Calculated properties

Si6CSn5 (Cm), uniaxial strain ∥ [100]: +1.2% by PBE -> volume 22.4 Å³ per atom
WSiGe2 (P-4m2) by LDA -> volume 21.5 Å³ per atom
In2SeS (R3m), +0.75% biaxial strain in the (0001) plane by HSE06@PBE (remark: doubtful: the step to a band edge, which was taken from another method's bands, may not hold here) -> calculated smallest direct gap 0.735 eV
WMoSe2Te2 (P3m1), (0001) plane strained biaxially by -1.5%, remaining dimensions unchanged by PBE+D3(BJ) (remark: doubtful: the k-points may have missed a band edge, or a crossing of bands) -> mean electron effective mass 0.43 electron masses
SnSiO4 (P-6m2) by HSE06 -> calculated band gap 4.87 eV
ordered GeSe0.5Te0.5, freestanding sheet, uniaxially strained in-plane by +1%, normal to a shortest lattice vector by LDA+SOC -> electron affinity 3.89 eV
ordered MoSe1.25Te0.75 (P3m1) by PET-MAD-S 1.6+D3(BJ) (machine-learned potential) -> shear modulus (Hill average) 29.69 GPa, Young's modulus (Hill average) 71.86 GPa, elastic constant C11 151.7 GPa, elastic constant C12 23.23 GPa, elastic constant C13 10.19 GPa, elastic constant C33 45.08 GPa
WMoGeSi3 (Amm2), -2.25% uniaxial strain along [001] by r2SCAN -> energy relative to the unstrained cell 11.28 meV/atom, uniaxial stress, positive in tension -11.96 GPa
TiSnTe4 (P2/m) by r2SCAN+D3(BJ)-ATM -> calculated band gap 0.00 eV
VMoN2 (P4/mmm), at p = 6 GPa by PBE -> density of states within about 0.2 eV of the Fermi level 0.783 states/eV per atom, spin polarisation near the Fermi level 14.26 %
ordered Li3P0.5As0.5 (P-6m2), (10-10) plane strained biaxially by +4.5%, remaining dimensions unchanged by AM05 -> calculated smallest direct gap 1.403 eV
RhPd (P4/mmm), uniaxial strain ∥ [110]: -2.4% by MACE-MPA-0 (machine-learned potential) -> volume 14.7 Å³ per atom
sphalerite zinc(II) selenide, (001) plane strained biaxially by +1%, remaining dimensions unchanged by PBE (remark: doubtful) -> static dielectric constant 11.3 [experimental value: unstrained ZnSe (F-43m): static permittivity 8.8 (0 K, low-frequency capacitance)]
Si4C3Ge (R3m) by rev-vdW-DF2 -> lattice constant a 3.048 Å, lattice constant c 40.13 Å, density 3.409 g/cm³, mean distance to the nearest neighbour 1.957 Å
BST 50/50 (Pmm2), at p = 9 GPa by HSE06 -> calculated smallest direct gap 3.506 eV [experimental value: BaSrTi2O6 (alloy, Pm-3m): smallest direct gap 3.96 eV (film, optical transmittance)]
ordered Hf0.5Ti0.5Si2 (Amm2), uniaxial strain ∥ [100]: +0.75% by revPBE -> calculated band gap 0.00 eV
LiLaSnP2 (Pmmm), cell parameters taken from LiLaPbP2 by PBE -> mean distance to the nearest neighbour 2.725 Å, mean distance from the Sn site to its 8 nearest neighbours 2.938 Å
face-centered cubic metallic rhodium by r2SCAN -> density of states within about 0.2 eV of the Fermi level 1.248 states/eV per atom, mean Fermi velocity 6.346 10⁵ m/s, shear modulus (Hill average) 163.2 GPa, Young's modulus (Hill average) 410.7 GPa, elastic constant C11 446.8 GPa, elastic constant C12 200.9 GPa [experimental value: shear modulus 150 GPa (fcc, 293 K), Young's modulus 386 GPa (293 K, 99% purity), C11 413 GPa (fcc, 300 K), C12 194 GPa (single crystal)]
La2TiScO6 (P4/mmm) by PET-OMat-S (machine-learned potential) (remark: without LO-TO splitting) -> highest zone-center phonon frequency 707 cm⁻¹
MoPtS3Se (Pm) by PBEsol (remark: doubtful: it includes the strain energy of another functional's geometry) -> formation energy -0.45 eV per atom
Hf3Mo2CrN6 (P3m1) by PW91 (remark: not the ground state) -> density of states within about 0.4 eV of the Fermi level 0.392 states/eV per atom, spin polarisation near the Fermi level 5.77 %, largest spin moment on one atom 2.135 μB
CuAu-ordered Ga2AsSb (P-4m2) by PBE+D3(BJ) -> volume 26.1 Å³ per atom
CSi3 (R-3m) by PET-OMAD-S (machine-learned potential) (remark: without LO-TO splitting) -> highest zone-center phonon frequency 639 cm⁻¹
orthorhombic zinc silicon nitride (Pna21) by TPSS -> mean electron effective mass 0.34 electron masses